AlB2-type ThAl2: calculated and measured properties

Lattice constant a. Measurements give 4.388 Å (AlB2 type) and 4.393 Å (AlB2 type, X-ray powder diffraction). Calculations give 4.403 Å with r2SCAN.

Volume. Experiment gives 23.13 Å³/atom (diffraction). Calculations give 22.79 Å³/atom with PBEsol, 23.27 Å³/atom with r²SCAN+rVV10, 22.29 Å³/atom with LDA+SOC, 22.35 Å³/atom with LDA, 23.42 Å³/atom with PBE, 23.45 Å³/atom with r2SCAN, 23.28 Å³/atom with MACE-MPA-0 (machine-learned potential) and 23.43 Å³/atom with SevenNet-l3i5 (machine-learned potential).

Density. Measurements give 6.85 g/cm³ (AlB2 type, powder, X-ray density), 6.84 g/cm³ (AlB2 type, powder, experimental density) and 6.822 g/cm³ (X-ray density). Calculations give 6.76 g/cm³ with PBE, 6.8 g/cm³ with r²SCAN+rVV10, 7.08 g/cm³ with LDA, 6.95 g/cm³ with PBEsol and 6.75 g/cm³ with r2SCAN.

Formation energy. Measurements give -140 kJ/mol, or -0.485 eV/atom (formation enthalpy, 298 K, direct synthesis calorimetry). Calculations give -0.418 eV/atom with PBEsol, -0.494 eV/atom with r²SCAN+rVV10, -0.467 eV/atom with SevenNet-l3i5 (machine-learned potential), -0.445 eV/atom with PBE, -0.425 eV/atom with LDA+SOC, -0.447 eV/atom with MACE-MPA-0 (machine-learned potential), -0.501 eV/atom with r2SCAN and -0.404 eV/atom with LDA.

Lattice constant c. Experiment gives 4.164 Å (AlB2 type, X-ray powder diffraction), 4.162 Å (AlB2 type) and 4.173 Å (C32). Calculations give 4.19 Å with r2SCAN.